| Crystal | Space group | Theory | Result | observed |
|---|---|---|---|---|
| filled skutterudite LaRh4P12 | - | GGA-PBE | volume 16 Å³/atom | - |
| Cs2CrO4 | C2/m | r²SCAN | volume 22 Å³/atom | Cs2CrO4 (Pnma): volume = 20.71 Å³/atom (diffraction) |
| monoclinic Y4Cu3Al5 | C2/m | r²SCAN | formation energy -0.5 eV/atom | - |
| orthorhombic Sr(ClO2)2 | Ccce | r2SCAN+rVV10 | formation energy -1.0 eV/atom | - |
| rhombohedral CrMoO3 | R-3 | HSE06 | calculated band gap 2.5 eV | - |
| KAgFe2Te4 | P2 | r2SCAN linear response, mean field | mean-field Néel temperature by linear response 1454 K | - |
| cubic CdIn2S4 | Fd-3m | GGA-PBE | net magnetic moment 0.0 μB/atom | - |
| tetragonal CaF2 | I4_1/amd | GGA-PBE | net magnetic moment 0.0 μB/atom | - |